Calculated properties

Task: estimate the PBEsol result for InGa3SbAs3 (Pm).
Answer: K0 60 GPa

Q: What does PET-MAD-S 1.6+D3(BJ) (machine-learned potential) give for B2ClBr5 (Pm)?
A: The lowest zone-center optical phonon frequency (negative if imaginary) is 27.39 cm⁻¹.

Q: What does PBEsol+D3 give for AuPS2 (Pm)?
A: The average electron effective mass is 0.38 m₀.

Task: estimate the HSE06 result for SrZn2As2 (strontium zinc arsenide) (I4/mmm).
Answer: volume 22 Å³ per atom

Task: estimate the r2SCAN+SOC result for In4N2PAs (P3m1).
Answer: DOS within ~0.2 eV of EF 0.083 states/eV per atom

Q: What does r2SCAN+rVV10+SOC give for intermetallic W3Ti (Pmm2) (remark: doubtful)?
A: The DOS within ~0.2 eV of EF is 0.808 states/eV per atom.

Task: estimate the AM05 result for rutile GeO2 (P42/mnm).
Answer: calculated energy band gap 1.5 eV
Experimentally, it has a band gap of 4.68 eV (rutile, 10 K, optical absorption).

Q: What does PBEsol give for Al3BN2P2 (P-4m2)?
A: The C33 is 211.2 GPa, the C44 is 121.6 GPa, the ν (Hill average) is 0.246, the empirically estimated Vickers hardness is 14.01 GPa, the aggregate compressional wave velocity VP is 9.689 km s⁻¹ and the speed of sound (shear waves, polycrystal) is 5.621 km s⁻¹.

Task: estimate the PBEsol result for MnTiF6 (manganese titanium fluoride) (Fm-3m) (+1% uniaxial deformation along [111]).
Answer: lowest zone-center optical phonon frequency (negative if imaginary) -26.49 cm⁻¹

Task: estimate the r2SCAN result for LiZn2InO4 (lithium zinc indium oxide) (I-42m) (remark: without LO-TO splitting).
Answer: highest-frequency Γ mode without LO–TO splitting 587 cm⁻¹

Q: What does PBE0 give for MgCdGe2As4 (I-4) (-1% uniaxial deformation along [100]) (remark: without LO-TO splitting)?
A: The highest-frequency Γ mode without LO–TO splitting is 298 cm⁻¹.

Task: estimate the HISS result for TaGe2 (tantalum germanide) (I4/mmm).
Answer: volume 16 Å³ per atom
In experiments on TaGe2 (P6222), the volume is 15.79 Å³/atom (diffraction).

Task: estimate the PBEsol result for MgPd2O3 (Immm).
Answer: K0 181 GPa

Task: estimate the mTASK result for MgZn2SSe2 (Immm).
Answer: calculated energy band gap 1.2 eV

Task: estimate the r2SCAN result for CuAg3Si2Se6 (P1).
Answer: orientationally averaged effective hole mass (harmonic average) 0.817 m₀, highest phonon frequency at q = 0 for the cell used in the calculation 452.4 cm⁻¹ and Cu2SiSe3–Ag2SiSe3 mixing energy (Cmc21 endmembers as reference) 5.989 meV/atom

Task: estimate the PBEsol result for BeMgCd2Se4 (P-42m).
Answer: Debye temperature ΘD from the average sound velocity 236.2 K

Task: estimate the r2SCAN result for intermetallic RhCu2 (I4/mmm).
Answer: a 2.641 Å, c 10.61 Å, mass per unit volume 10.32 g/cm³ and average nearest-neighbour interatomic distance 2.537 Å

Q: What does PBEsol give for ordered Cd0.5Hg0.5Se (Cm) (-0.75% biaxial strain parallel to (001))?
A: The strain energy is 0.565 meV/atom and the avg. in-plane stress (+ = tension) is -0.433 GPa.

Q: What does SevenNet-l3i5 (machine-learned potential) give for ZrCuGeSi (P4/nmm)?
A: The volume is 16 Å³ per atom.

Task: estimate the WC result for NaInCl4 (sodium indium chloride) (I-4).
Answer: calculated lowest direct bandgap 3.714 eV

Q: What does PBEsol give for Mg2CdZnTe4 (P-4m2) (+2% biaxial strain in the (110) plane)?
A: The static relative permittivity is 10.

Q: What does PBEsol give for TiWN2 (Pmm2)?
A: The volume is 10 Å³ per atom.

Task: estimate the PBEsol result for Y3Ag4InS8 (yttrium silver indium sulfide) (C2/m).
Answer: orientationally averaged effective hole mass (harmonic average) 0.526 m₀

Q: What does LDA give for Co2Ni3Ru3 (Immm)?
A: The calculated energy band gap is 0.0 eV.